We ran DFT-LDA on orthorhombic calcium titanate (ε_biax = +1% in the (001) plane) and found that its calculated smallest direct gap is 2.261 eV. Experimentally, unstrained CaTiO3 (orthorhombic perovskite, Pnma) has a smallest direct gap of 3.5 eV (Gamma-Gamma, approximate).

We ran r2SCAN+rVV10 on a sheet of NiC2N2S2 and found that its net magnetic moment is 0.29 μB/atom.

When β-silicon nitride (initial structure: P63) is calculated with PBE+D3(BJ), the calculated band gap is 4.34 eV. In experiments on Si3N4 (amorphous), the band gap is 5.0 eV (approximate value).

We ran RPBE on Sb (space group Pm-3m) (at 0.5 GPa) and found that its volume is 31.2 Å³/atom. As measured, Sb (Pm-3m) at ambient pressure has a volume of 31.55 Å³/atom (diffraction).

When Zn3HgS2Se2 (space group P3m1, trigonal) is calculated with r2SCAN+D3(BJ), the volume is 22.3 Å³/atom.

When HfSnO4 (space group Cmmm) (+1.6% biaxial strain in the (001) plane) is calculated with GGA-PBE, the energy relative to the unstrained cell is 6.124 meV/atom and the mean in-plane stress, positive in tension is 4.900 GPa.

When WMoN2 (space group P-3m1) (+2.4% biaxial strain in the (0001) plane) is calculated with PBE+rVV10L, the volume is 10.4 Å³/atom.

We ran GGA-PBE on a sheet of HfZrSiGeTe8 (+2% uniaxial strain along a shortest lattice vector) and found that its transverse strain in the plane is -0.193 %.

When ReWSe2Te2 (space group P3m1, trigonal) is calculated with DFT-LDA, the density of states within about 0.2 eV of the Fermi level is 0.624 states/eV per atom.

When AlCuRbN2 (space group P-4m2, tetragonal) (ε_biax = +0.5% in the (001) plane) is calculated with GGA-PBE, the volume is 17.3 Å³/atom.

When Al2PSb (space group R3m, rhombohedral) (ε_biax = -1% in the (10-10) plane) is calculated with WC, the calculated band gap is 0.28 eV.

We ran LAK on GeWO5 (space group Amm2, orthorhombic) and found that its density of states within about 0.2 eV of the Fermi level is 0.101 states/eV per atom.

When CSi7 (space group Amm2, orthorhombic) (ε_biax = +2.4% in the (100) plane) is calculated with WC, the density of states within about 0.2 eV of the Fermi level is 0.087 states/eV per atom.

When CaCN2 (calcium cyanamide) (space group R-3m, rhombohedral) (+1% equibiaxial strain in (0001), other strain components zero) is calculated with GGA-PBEsol, the static dielectric constant is 8.3.

We ran HSE06@PBE on Ta2BiAgO7 (space group P4/mmm, tetragonal) and found that its calculated smallest direct gap is 3.623 eV.

We ran GGA-PBE on orthorhombic ditungsten carbide (ε_biax = -0.8% in the (001) plane) and found that its lattice constant a is 4.712 Å, its lattice constant b is 6.053 Å, its lattice constant c is 5.266 Å, its density is 16.79 g/cm³, its mean distance to the nearest neighbour is 2.109 Å and its shortest distance from C to its first shell of neighbours is 2.109 Å. In the lab, W2C (Pbcn) shows a = 4.719, b = 6.017, c = 5.181 Å (single crystal, single-crystal X-ray diffraction, on the paper's own axes). In the lab, unstrained W2C (hexagonal) shows a density of 17.2 g/cm³ (theoretical density).

When Ni2CdO4 (space group Fd-3m, cubic) is calculated with GGA-PBEsol, the lattice constant a is 8.450 Å, the density is 6.468 g/cm³, the mean distance to the nearest neighbour is 1.977 Å and the shortest distance from Ni to another atom is 1.950 Å.

When W2CoTa (space group F-43m, cubic) is calculated with GGA-PBEsol (remark: not the ground state), the lowest optical phonon at the zone centre (negative if imaginary) is 143.6 cm⁻¹.

We ran GGA-PBE on Au2CuSn3 (space group C2/m) and found that its formation energy is -0.07 eV/atom.

When MnCu3 (space group Pmmm, orthorhombic) (ε_biax = -1.5% in the (001) plane) is calculated with GGA-PBEsol, the lattice constant a is 2.467 Å, the lattice constant b is 3.620 Å, the lattice constant c is 5.177 Å, the density is 8.818 g/cm³, the mean distance to the nearest neighbour is 2.467 Å and the shortest distance from Mn to its first shell of neighbours is 2.467 Å.

When MnSnSe3 (space group R3) (-2% uniaxial strain along [0001]) is calculated with WC, the net magnetic moment is 0.69 μB/atom.

When TiHfS4 (space group Cmmm, orthorhombic) (ε_biax = +3% in the (001) plane) is calculated with GGA-PBE, the longest distance from Ti to its first shell of neighbours is 2.607 Å and the strain normal to the (001) plane is -2.015 %.

When Ti2AlAuO6 (space group Pmm2, orthorhombic) (15 GPa) is calculated with LDA+U (remark: doubtful), the mean electron effective mass is 1.78 m_e.

When rock-salt TaC (space group Fm-3m) is calculated with r²SCAN, the volume is 11.1 Å³/atom. In experiments on TaC (Fm-3m), the volume is 11.04 Å³/atom (diffraction).

When δ-SnAu (space group P6_3/mmc, hexagonal) is calculated with SCAN, the density of states within about 0.2 eV of the Fermi level is 0.303 states/eV per atom and the mean Fermi velocity is 11.93 10⁵ m/s.

We ran GGA-PBEsol on CuAuTe (space group Cmcm) (remark: without LO-TO splitting) and found that its highest zone-center phonon frequency is 254 cm-1.

We ran r²SCAN on CuLiCl2 (space group R-3m, rhombohedral) and found that its formation energy is -1.23 eV/atom.

When mullite-type Al4Bi2O9 (+2% equibiaxial strain in (001), other strain components zero) is calculated with GGA-PBEsol (remark: doubtful), the energy relative to the unstrained cell is 6.920 meV/atom.

We ran GGA-PBEsol on CuCoPtNi (space group Pmmm) and found that its formation energy is 0.01 eV/atom.

We ran MACE-MPA-0 (machine-learned potential) on RuHfSn2O6 (space group Fm-3m, cubic) and found that its volume is 13.4 Å³/atom.

We ran GGA-PBEsol on NiPdCo2 (space group Cmmm, orthorhombic) and found that its formation energy is 0.09 eV/atom.

When TiYO3 (space group P6_3/mmc, hexagonal) is calculated with PBEsol+U, the density of states within about 0.2 eV of the Fermi level is 0.254 states/eV per atom, the spin polarisation near the Fermi level is 7.84 % and the largest spin moment on one atom is 0.181 μB. Experimentally, TiYO3 (Pnma) has an ordered moment of 0.77 μB (powder, for Ti, low temperature, neutron diffraction).